| formula | space group | system | method | remark | computed band gap [eV] | measured |
|---|---|---|---|---|---|---|
| Ni$_3$IrGe$_2$Si$_2$ | I4mm | -3% uniaxial strain along [110], other dimensions held | PBE | - | 0.00 | - |
| Pb$_2$ZrTiO$_6$ (lead zirconate titanate 50/50) | P4mm | +2.4% biaxial strain in the (110) plane | PBEsol | - | 1.64 | - |
| ZrS$_2$ (zirconium disulphide) | Fm$\bar{3}$m | - | SCAN | doubtful: so small a gap may close between the k-points | 0.05 | ZrS2 (P-3m1): band gap 1.82 eV |
| WC-type MoN | P-6m2 | - | r2SCAN+D3(BJ) | - | 0.00 | MoN (hexagonal, ordered, P63mc): band gap 0 eV (a metal, no gap) |
| LiCrS$_2$ | C2/m | - | PBEsol | - | 0.78 | - |
| Ba$_2$ZrTiO$_6$ | P4/mmm | - | r2SCAN+SOC | - | 2.67 | Ba2ZrTiO6 (alloy, Pm-3m): band gap 3.3 eV (diffuse reflectance) |
| Ta$_2$Nb$_3$N$_5$ | P$\bar{6}$m2 | - | LDA | - | 0.00 | - |
| GaAl3AsSb3 | Cm | - | GLLB-SC | - | 1.05 | - |
| MoSi$_2$C$_3$ | P3m1 | - | r2SCAN | - | 0.00 | - |
| BaLi$_2$SnSe$_4$ | I$\bar{4}$2m | - | HSE06@PBE | - | 2.49 | band gap 2.18 eV (powder) |
| Pt$_5$Rh$_3$ | I4/mmm | +1% biaxial strain in the (001) plane | LDA | - | 0.00 | - |
| NbH$_5$ | I4/m | - | optB88-vdW | - | 0.00 | - |
| TaNbO$_5$ | C2/m | C2/m order with 100% unlike pairs | HSE06@PBE | - | 4.54 | - |
| Pt$_2$SSe$_2$Te | P3m1 | - | HSE06 | - | 0.00 | - |
| GeSi$_2$ | Imm2 | - | GW (G0W0 from PBE) | - | 1.01 | - |
| Ga$_8$SnGeO$_{16}$ | P$\bar{1}$ | -3% biaxial strain in the (010) plane | HSE06@PBE | - | 4.23 | - |